Computed values

wurtzite MgTe [P63mc] by r²SCAN => volume per atom 33.7 A^3/atom; vs experimental value: volume = 32.42 Å³/atom (diffraction)
perovskite BiInO3 [Pna21], +0.75% biaxial strain parallel to (100) by GGA-PBEsol => volume per atom 14.1 A^3/atom; vs experimental value: unstrained BiInO3 (Pna21): volume = 13.99 Å³/atom (diffraction)
IrCoNi2Al4 [Pmm2] by r²SCAN => volume per atom 12.1 A^3/atom
C6H6Se4 [P21] by rVV10 => volume per atom 13.9 A^3/atom